r²SCAN, averaged at 300 K, over all directions gives Ca3GeN3 (R-3, #148) a mean hole effective mass m_h* of 1.48 m_0.
r2SCAN meta-GGA gives Fe4Ir(121) surface (I4/m, #87) an electron work function of 4.91 eV.
r2SCAN meta-GGA gives GeNi6V (Fm-3m, #225) (NM calculation) a formation enthalpy of -0.16 eV/atom.
r2SCAN meta-GGA predicts that Co6Ge8HNd2Ni6 (P3m1, #156) (NM calculation) has a formation enthalpy of -0.29 eV/atom.
r2SCAN meta-GGA predicts that BaAu (Pnma) has an atomic volume of 33.5 A^3/atom. Measurements on it find a volume of 32.83 Å³/atom (diffraction).
r2SCAN meta-GGA predicts that ScNiZn (Cmcm) has an average vacancy-set energy of 1.60 eV.
r²SCAN+U+rVV10 gives NiO4U (Imma, #74) a net magnetic moment μ of 0.00 μB per atom.
r2SCAN meta-GGA predicts that KLiO3Ti (C2/c, #15) has a net magnetic moment μ of 0.00 μB per atom.
DFT-LDA gives Hf4N3 (R3m, #160) a formation enthalpy of -1.81 eV/atom.
r2SCAN meta-GGA gives Pd2GaTe (Pmc21) a formation enthalpy of -0.42 eV/atom.
derived from HSE06, and from the study of self-trapping (r²SCAN, with the carrier's self-interaction removed), with any spin-orbit correction gives HfTiO4 (P-421m) a calculated band gap (including any spin-orbit correction) minus the self-trapped electron level depth of 2.54 eV.
r2SCAN meta-GGA predicts that Ge3Ta5 (I4/mcm, #140) has a ρ of 14.12 g/cc, an energy relative to competing phases of -52 meV/atom, an E_coh per atom of 6.85 eV/atom and a total DOS at the Fermi energy of 0.38 per eV per atom.
r²SCAN+rVV10 predicts that ν-neodymium orthoborate (remark: 4f moments left out) has a net magnetic moment μ of 0.00 μB per atom.
r²SCAN+U+rVV10 predicts that hexagonal strontium nickelate has a formation enthalpy of -1.86 eV/atom.
r2SCAN meta-GGA predicts that La3O6Sc(110) surface (Ia-3, #206) has a surface energy per unit area of 0.84 J/m².
G0W0 with spin-orbit coupling predicts that Be2Te3Zn (Cc, #9) has a calculated band gap of 2.90 eV.
r²SCAN+rVV10 predicts that ZnAlPSe (Pmn21) has a formation enthalpy of -0.77 eV/atom.
r²SCANh gives Li16NiS32Tl15Zn16 (P1, #1) a calculated band gap of 2.13 eV.
r2SCAN meta-GGA predicts that Pt2Se2Y7 (Imm2, #44) has a net magnetic moment μ of 0.00 μB per atom.
r2SCAN meta-GGA gives the (10-12) surface of Ta3GeC2 (P63/mmc) a surface energy per unit area of 1.84 J/m².
r2SCAN meta-GGA gives Ca3SnTe4 (R-3m) a bulk elastic modulus of 41 GPa.
r2SCAN meta-GGA predicts that a neutral O-site vacancy in Ba3O7Sr4 (R-3m, #166) (O-rich) has an E_f of 6.69 eV.
the study of adsorption in HSE06+D4 (starting from r²SCAN's structures) predicts that the (10-10) surface of ZrReSi (P-62m) has a ΔE_ads of H (HSE06-D4) of -1.405 eV.
r²SCANh gives Ga2MoO6 (P4_2/mnm, #136) a calculated band gap of 1.85 eV.